Ni₄RhTa (F4̄3m), +0.75% equibiaxial strain in (001) / SevenNet-0 (machine-learned potential) / average volume per atom 12 Å³ per atom
LaGe2Al2 (I4/mmm) / r2SCAN / theoretical band gap E_g 0.0 eV; vs lab value: LaGe2Al2 (P-3m1): band gap 0 eV (a metal, no gap)